Simulation summary

GGA-PBEsol run on IrCuAl2 in Cmme, #67 finished: atomic volume = 13.2 Å^3/atom
rev-vdW-DF2 run on CoAlCl6 in C2/c, #15 finished: atomic volume = 20.9 Å^3/atom
EAM (force field) run on Co2NiPt2 in R3m, #160 finished: atomic volume = 12.0 Å^3/atom
r2SCAN+rVV10 run on C34H42N6NiS4 in P-1, #2, at a pressure of 3 GPa finished: atomic volume = 8.4 Å^3/atom; vs measured: C34H42N6NiS4 (P-1) at ambient pressure: volume = 10.96 Å³/atom (296 K, diffraction)
HSE run on Ti6Ge2Pt in P-62m, #189 finished: atomic volume = 16.2 Å^3/atom
r2SCAN+SOC run on ZrTaV6 in Amm2, #38 finished: atomic volume = 15.1 Å^3/atom
vdW-DF2 run on Ti3Cr2C2N3 in I4mm, #107 (remark: doubtful) finished: atomic volume = 10.0 Å^3/atom
HSE06+D3 run on HfPt2S2Se4 in P3m1, #156, at a pressure of 0.5 GPa finished: atomic volume = 21.4 Å^3/atom
MACE-MPA-0 (machine-learned potential) run on Ru2CoAl4 in R-3m, #166 finished: atomic volume = 14.4 Å^3/atom
r2SCAN+D3(BJ) run on C8H4N2 in P21/c, #14, at a pressure of 3 GPa finished: atomic volume = 9.4 Å^3/atom; vs measured: C8H4N2 (P21/c) at ambient pressure: volume = 11.77 Å³/atom (293 K, diffraction)
optB88-vdW run on antiperovskite Sr3SnO in Pm-3m finished: atomic volume = 27.2 Å^3/atom
PET-OMAD-S (machine-learned potential) run on TaNbO5 in Pm finished: atomic volume = 13.8 Å^3/atom
r²SCAN run on BaFeGeO6 in P312, #149 finished: atomic volume = 13.7 Å^3/atom
SevenNet-0 (machine-learned potential) run on Ba2Zn7Cd in P-4m2, #115, under uniaxial strain of -2% in the [110] direction finished: atomic volume = 23.4 Å^3/atom
r²SCAN run on TaPt2S4Te2 in C2/m, #12, +4.5% biaxial strain parallel to (001) finished: atomic volume = 24.9 Å^3/atom
GGA-PBEsol run on Fe2Pt2PdNi2 in C2/m, #12, under uniaxial strain of +1% in the [001] direction finished: atomic volume = 12.8 Å^3/atom